formula; symmetry; case; theory; remark; result; experiment
RbLiMoO4; P31c; -; RS-DDH; -; computed smallest valence-to-conduction band gap at the same k-point 8.110 eV; -
ZnSb2O6; C2/m; at 5 GPa; LDA; -; computed smallest valence-to-conduction band gap at the same k-point 1.017 eV; ZnSb2O6 (tri-rutile, P42/mnm) at ambient pressure: band gap 3.38 eV (single crystal, optical absorption)
zinc-blende MgSe; F-43m; applied [001]–[110] shear of +3.38%; PBEsol+D3(BJ); -; computed smallest valence-to-conduction band gap at the same k-point 2.539 eV; unstrained MgSe (zinc blende, F-43m): band gap 4.05 eV (300 K)
HgCd4S2Te3; R3m; on the lattice of HgZn4S2Te3; HSE06; -; computed smallest valence-to-conduction band gap at the same k-point 0.534 eV; -
tetragonal CHN; I4mm; -; MS-PBEl; -; computed smallest valence-to-conduction band gap at the same k-point 7.673 eV; -
Mg2Hg2SSe3; R3m; [1-100] axis strained uniaxially by +0.75%; LDA; doubtful: the gap is so narrow that the bands may be crossed or inverted; computed smallest valence-to-conduction band gap at the same k-point 0.072 eV; -
cubic Hf3N4; I-43d; +2.4% axial strain along [111] at fixed cross-section; MGGAC; -; computed smallest valence-to-conduction band gap at the same k-point 1.586 eV; unstrained Hf3N4 (cubic (c-Hf3N4), I-43d): band gap 1.8 eV
YGe2TaO8; I-4m2; +4.5% axial strain along [001] at fixed cross-section; HSE03; -; computed smallest valence-to-conduction band gap at the same k-point 4.525 eV; -
SnSeTe; -; sheet, +3% biaxial strain in its plane; HSE06; -; computed smallest valence-to-conduction band gap at the same k-point 0.946 eV; -
InSc2Al4N7; R3m; -2% equibiaxial strain in (0001); HSE06; -; computed smallest valence-to-conduction band gap at the same k-point 2.585 eV; -
KLiCd3O4; Cm; fixed KLiZn3O4 cell; GW (G0W0 from r²SCAN); -; computed smallest valence-to-conduction band gap at the same k-point 2.102 eV; -
Ag3TeSe3Br; R3m; -; r²SCAN+D3(BJ); -; computed smallest valence-to-conduction band gap at the same k-point 1.293 eV; -
Ba4Al6O12Te; I-43m; fixed Sr4Al6O12Te cell; r2SCAN; -; computed smallest valence-to-conduction band gap at the same k-point 3.486 eV; -
SrAl2S4; I422; on the lattice of BaAl2S4; PBEsol; -; computed smallest valence-to-conduction band gap at the same k-point 3.735 eV; -
Te4As3PO2; Cm; -; rVV10; -; computed smallest valence-to-conduction band gap at the same k-point 0.212 eV; -
C10H8BrAs3O2; P21/m; -; HSE06+D3(BJ); -; "computed smallest valence-to-conduction band gap at the same k-point 2.349 eV; direction-averaged hole mass mh (harmonic mean) 1.271 m_e"; -
PbSc2ZrO6; R32; -; HSE06; -; computed smallest valence-to-conduction band gap at the same k-point 3.518 eV; -
Na2CdSnCl6; R3; -; HSE06; -; computed smallest valence-to-conduction band gap at the same k-point 4.023 eV; -
Hf3ZrS5Te3; P3m1; +2.4% (0001) biaxial strain, out-of-plane dimension fixed; r²SCAN+D3(BJ); doubtful: the gap is so narrow that the bands may be crossed or inverted; computed smallest valence-to-conduction band gap at the same k-point 0.425 eV; -
C10H6Se2; P-1; -; HSE06+D3; -; "computed smallest valence-to-conduction band gap at the same k-point 3.224 eV; direction-averaged hole mass mh (harmonic mean) 2.368 m_e"; -
C14H18Br2N2Pd; P-1; -; B1WC; -; computed smallest valence-to-conduction band gap at the same k-point 3.653 eV; -
TaFeSb; P63mc; fixed ZrFeSb cell; HSE06; -; computed smallest valence-to-conduction band gap at the same k-point 0.346 eV; -
HfPtS4; P1; -; r²SCAN0; -; computed smallest valence-to-conduction band gap at the same k-point 2.623 eV; -
InGa3AsPSb2; I212121; -; TASK; -; computed smallest valence-to-conduction band gap at the same k-point 0.724 eV; -